Compound	Symmetry	Case	Functional	Remark	Mean atomic volume [Å³/atom]	experiment
Mn3Ga4	Immm	-	r²SCAN	-	15.0	-
Pb3 S2 Te1	P-3m1	P3m1 chemical order, 17% hetero-pairs	r²SCAN	-	29.2	-
Mo1 Zn6	Fm-3m	-	PBEsol	-	15.6	-
Co1 Fe1 Ir2	Pmmn	-	PBEsol	-	12.2	-
Bi2 Nb1 Si2 Zr1	P4mm	-1.2% axial strain in the [001] direction	PET-MAD-S 1.6 (machine-learned potential)	-	20.5	-
ZrSi4C5	P3m1	-	PBEsol	-	11.4	-
Rh	R-3m	-	BEEF-vdW	-	14.3	Rh (Fm-3m): volume 13.75 Å³/atom (diffraction)
As1 In5 P2 Sb2	I-4m2	-	r²SCAN	-	29.9	-
Ge2 S1 Se3 Sn2	I4/mmm	at 4 GPa	r²SCAN	-	22.7	-
Bi1 Mg1 Ta1	P4/nmm	-	PBEsol	-	22.0	-
Pt1 Si4	Ccce	-	SevenNet-l3i5 (machine-learned potential)	-	15.8	-
Cu2 S4 Sn1 Zn1	Pmn21	-	r²SCAN	-	19.8	Cu2 S4 Sn1 Zn1 (I-4): volume 20.02 Å³/atom (293 K, diffraction)
Hg1 Mg4 Se2 Te3	R3m	-	MACE-MPA-0+D3(BJ) (machine-learned potential)	-	30.7	-
cinnabar-type HgO	-	(10-10) in-plane biaxial strain of -0.75%	HSE06+D3	-	17.1	unstrained HgO (Imm2): volume 16.13 Å³/atom (diffraction)
Hf1 Pt2 Se5 Te1	P3m1	(0001) in-plane biaxial strain of -1.5%	rVV10	-	23.8	-
Co4 Ge4 Ti1 Zr3	Pm	-	r²SCAN	-	14.9	-
C1 O1 Se1	R3m	-	rVV10	-	22.3	-
Co3 Ni3 Ru1	R3m	(0001) in-plane biaxial strain of +1.5%	PET-OMat-S (machine-learned potential)	-	11.7	-
Co5 Pt6	Immm	-	EAM (force field)	doubtful: it relaxed to a cell whose proportions differ from the given one's by over 8%	13.2	-
S1 Se5 Sn1 Zr2	Cm	-	r2SCAN+D3(BJ)	-	25.7	-
Mo1 Ta1	C2/m	-	r2SCAN+SOC	-	16.7	-
Co6 Ga4 Li1 Zn1	I4/mmm	(100) in-plane biaxial strain of +1%	r²SCAN	-	11.5	-
C22H12S4	P-1	-	r2SCAN+D3(BJ)	doubtful: the cell isn't fully relaxed	10.8	volume 10.92 Å³/atom (93 K, diffraction)
As1 Cs1 O2	P3121	-	LDA	-	19.5	-